First-principles data

Calculations on monoclinic Al$_3$BN$_2$P$_2$ (Pm) with PET-OMat-S (machine-learned potential) yield a G$_H$ of 75.87 GPa, a Hill-averaged Young's modulus of 191.5 GPa, a Voigt-Reuss-Hill Poisson ratio ν$_{VRH}$ of 0.262, a longitudinal wave speed c$_L$ in a polycrystal of 9.106 km s⁻¹, a polycrystalline transverse sound velocity of 5.169 km s⁻¹ and a Θ$_D$ (elastic) of 722.5 K.

With AM05, we obtain for wurtzite cadmium telluride a G$_H$ of 12.52 GPa, a Hill-averaged Young's modulus of 33.67 GPa, a C$_{11}$ of 54.60 GPa, a C$_{12}$ of 29.69 GPa and a C$_{13}$ of 23.87 GPa. When CdTe (F-43m) is measured, the shear modulus is 14 GPa (polycrystal, 298 K). When CdTe (zincblende, F-43m) is measured, the Young's modulus is 37 GPa.

Calculations on aluminum nitride with DFT-LDA yield a G$_H$ of 123.8 GPa, a Hill-averaged Young's modulus of 310.9 GPa, a C$_{11}$ of 396.9 GPa, a C$_{12}$ of 144.9 GPa and a C$_{13}$ of 113.2 GPa. As measured, it has a shear modulus of 130 GPa (polycrystal, ultrasonic), a Young's modulus of 308 GPa (hexagonal, ceramic), a C11 of 411 GPa (wurtzite, single crystal, Brillouin scattering), a C12 of 140 GPa (wurtzite, 300 K) and a C13 of 100 GPa (wurtzite, 300 K).

Calculations on SrGa2P2 (P63/mmc) (on the lattice of CaGa2P2) with PET-OMAD-S (machine-learned potential) yield a G$_H$ of 49.09 GPa, a Hill-averaged Young's modulus of 122.3 GPa, a C$_{11}$ of 146.3 GPa, a C$_{12}$ of 51.51 GPa, a C$_{13}$ of 46.98 GPa and a C$_{33}$ of 137.5 GPa.

Calculations on trigonal IMg$_2$P (P3m1) with PET-MAD-S 1.6 (machine-learned potential) yield a G$_H$ of 20.88 GPa, a Hill-averaged Young's modulus of 54.53 GPa, a C$_{11}$ of 97.34 GPa, a C$_{12}$ of 25.28 GPa, a C$_{13}$ of 19.92 GPa and a C$_{33}$ of 95.92 GPa.

Calculations on CuAu-ordered In$_{0.5}$Ga$_{0.5}$Sb (P$\bar{4}$m2) with DFT (PBEsol) yield a G$_H$ of 23.22 GPa, a Hill-averaged Young's modulus of 59.72 GPa, a C$_{11}$ of 79.33 GPa, a C$_{12}$ of 24.27 GPa, a C$_{13}$ of 35.73 GPa and a C$_{33}$ of 68.80 GPa.

Calculations on monoclinic AlN$_3$ScY (Pm) with MACE-MPA-0 (machine-learned potential) yield a G$_H$ of 86.80 GPa, a Hill-averaged Young's modulus of 219.8 GPa, a Voigt-Reuss-Hill Poisson ratio ν$_{VRH}$ of 0.266, a longitudinal wave speed c$_L$ in a polycrystal of 7.571 km s⁻¹, a polycrystalline transverse sound velocity of 4.275 km s⁻¹ and a Θ$_D$ (elastic) of 621.5 K.

With vdW-DF-C09, we obtain for tetragonal Ba$_2$CaMoO$_6$ (I4/m) a G$_H$ of 30.78 GPa, a Hill-averaged Young's modulus of 85.24 GPa, a C$_{11}$ of 205.1 GPa, a C$_{12}$ of 84.36 GPa and a C$_{13}$ of 74.19 GPa.

With PET-OMat-S (machine-learned potential), we obtain for trigonal MgNi$_2$O$_3$ (P$\bar{3}$m1) a G$_H$ of 100.8 GPa, a Hill-averaged Young's modulus of 253.3 GPa, a C$_{11}$ of 309.0 GPa, a C$_{12}$ of 108.8 GPa, a C$_{13}$ of 106.2 GPa and a C$_{33}$ of 297.4 GPa.

With PET-OMat-S (machine-learned potential), we obtain for trigonal CrHfN$_3$W (P3m1) (remark: not the ground state) a G$_H$ of 95.28 GPa, a Hill-averaged Young's modulus of 253.6 GPa, a C$_{11}$ of 390.1 GPa, a C$_{12}$ of 165.5 GPa, a C$_{13}$ of 212.4 GPa and a C$_{33}$ of 294.6 GPa.

With MACE-MPA-0 (machine-learned potential), we obtain for bcc arsenic (at 0.5 GPa) a G$_H$ of 8.78 GPa, a Hill-averaged Young's modulus of 25.26 GPa, a C$_{11}$ of 81.91 GPa, a C$_{12}$ of 61.61 GPa and a C$_{44}$ of 7.97 GPa. As measured, As (R-3m) at ambient pressure has a Young's modulus of 39.8 GPa.

With PET-OMat-S (machine-learned potential), we obtain for monoclinic AuIn$_2$Ni (P2/m) a G$_H$ of 28.94 GPa, a Hill-averaged Young's modulus of 78.18 GPa, a Voigt-Reuss-Hill Poisson ratio ν$_{VRH}$ of 0.350, a longitudinal wave speed c$_L$ in a polycrystal of 3.561 km s⁻¹, a polycrystalline transverse sound velocity of 1.708 km s⁻¹ and a Θ$_D$ (elastic) of 209.6 K.